crystal, symmetry, system, observed, method, remark, result
Cr1 Mn1 Se2, "P-3m1, trigonal", at 5 GPa, -, r²SCAN, not the ground state, net spin moment 2.0 μB per atom
PbSnTe2, Pmma, +0.5% biaxial strain in the (001) plane, -, LAK, doubtful, density of states within about 0.2 eV of the Fermi energy 0.062 states/eV per atom
K2 O6 Sb1 Ta1, "Fm-3m, cubic", -, -, GGA-PBEsol, doubtful, hole effective mass m_h* harmonically averaged over directions 1.327 mₑ
Al1 Bi1 O3, "P63/mmc, hexagonal", -, -, GGA-PBEsol, without LO-TO splitting, highest Γ-point phonon frequency 809 1/cm
titanium aluminide, "P-6m2, hexagonal", -, -, EAM (force field), -, mean atomic volume 17 Å3/atom
tetramanganese nitride, "P-43m, cubic", -, Mn4N (Pm-3m): volume = 11.57 Å³/atom (diffraction), PET-OMat-S (machine-learned potential), -, mean atomic volume 11 Å3/atom
Co7 Ge6 V4, "Im-3m, cubic", -, -, r²SCAN, doubtful, mean atomic volume 13 Å3/atom
MoPtSe2Te2, -, "sheet, on the lattice of ZrPtSe2Te2", -, HSE06, -, calculated bandgap energy 0.0 eV
B2 AuZn, "Pm-3m, cubic", -, volume = 16.23 Å³/atom (diffraction), GGA-PBEsol, -, mean atomic volume 15 Å3/atom
Mg1 O4 Zn3, "P3m1, trigonal", -1% biaxial strain in the (0001) plane, -, PET-OMat-S+D3(BJ) (machine-learned potential), -, energy relative to the unstrained structure 1.613 meV atom⁻¹; mean in-plane stress (negative in compression) -2.195 GPa
Cu1 Ga1 P2 Sr1, "I-4m2, tetragonal", on the lattice of BaCuGaP2, -, WC, -, calculated bandgap energy 0.0 eV
Sc3In2N5, C2/m, -1.5% uniaxial strain along [001], -, GGA-PBE, -, mean atomic volume 12 Å3/atom
CaCl2-type calcium bromide, "Pnnm, orthorhombic", "+1% uniaxial strain along [010], other dimensions held", -, GLLB-SC, -, CBM effective mass 0.36 mₑ
PbPt2S2Te, P-4m2, +1.6% biaxial strain in the (100) plane, -, GGA-PBE, doubtful, density of states within about 0.4 eV of the Fermi energy 0.297 states/eV per atom
δ-Ni2Al3, "P-3m1, trigonal", -, -, MACE-MPA-0 (machine-learned potential), -, mean atomic volume 14 Å3/atom
In3 S2 Sb1 Se4, "Cm, monoclinic", +1.5% uniaxial strain along [100], -, HSE06, -, calculated bandgap energy 1.0 eV
O5 Ti1 W1, "Amm2, orthorhombic", -, -, LDA, -, E_f -2.8 eV per atom
beryllium sulphide, "Fm-3m, cubic", -, "BeS (F-43m): formation enthalpy = -233 kJ/mol (298 K, thermochemical tables)", GGA-PBEsol, -, E_f -0.6 eV per atom
Ir2 Ru1, "Amm2, orthorhombic", -, -, LDA, -, mean atomic volume 14 Å3/atom
NbMoSe2Te2, Pm, -, -, LDA, -, calculated bandgap energy 0.0 eV
cubic perovskite BaMoO3, Pm-3m, -, -, PW91, -, density of states within about 0.2 eV of the Fermi energy 0.400 states/eV per atom
Rb2PtI6, Fm-3m, "+3% biaxial strain in the (001) plane, other dimensions held", -, r²SCAN, -, energy relative to the unstrained structure 5.112 meV atom⁻¹; mean in-plane stress (negative in compression) 0.620 GPa
In5 Sb1 Se2 Te7, "P3m1, trigonal", -, -, r2SCAN+D3(BJ), -, density of states within about 0.4 eV of the Fermi energy 0.261 states/eV per atom
GeSi2O6, C222, -, -, PBE0@PBE, -, calculated smallest direct gap 7.223 eV
fluorite-type cobalt disilicide, "Fm-3m, cubic", -0.5% biaxial strain in the (001) plane, unstrained CoSi2 (Fm-3m): volume = 12.87 Å³/atom (diffraction), GFN1-xTB (tight binding), -, mean atomic volume 14 Å3/atom
As1 Ga1 Sn2 Y2, "Amm2, orthorhombic", -2.4% uniaxial strain along [100], -, GGA-PBE, doubtful, energy relative to the unstrained structure 4.623 meV atom⁻¹
L12 Pt3Al, -, +1.5% uniaxial strain along [110], -, EAM (force field), -, mean atomic volume 15 Å3/atom
I1 N1 Zn2, "P3m1, trigonal", -, -, PET-OMAD-S+D3(BJ) (machine-learned potential), -, elastic constant C44 0.41 GPa; Poisson's ratio (Hill) 0.387
iridium, -, +1.5% biaxial strain in the (111) plane, -, GGA-PBE, -, density of states within about 0.2 eV of the Fermi energy 0.990 states/eV per atom; average Fermi velocity 7.432 10⁵ m/s; energy relative to the unstrained structure 14.44 meV atom⁻¹; mean in-plane stress (negative in compression) 10.37 GPa
C2 Ge1 Pb3, "P3m1, trigonal", +3% uniaxial strain along [0001], -, GGA-PBEsol, -, average Poisson strain -1.062 %
MgZnO2, P3m1, -, -, LDA, -, mean atomic volume 11 Å3/atom
Mn1 S8 Ta4, "P63/mmc, hexagonal", +1.5% shear strain between [1-100] and [11-20], -, GGA-PBEsol, not the ground state, avg. NN distance r_NN 2.415 Å; shortest S–X distance (X in the first shell) 2.385 Å; longest S–X distance (X = first-shell neighbor) 2.480 Å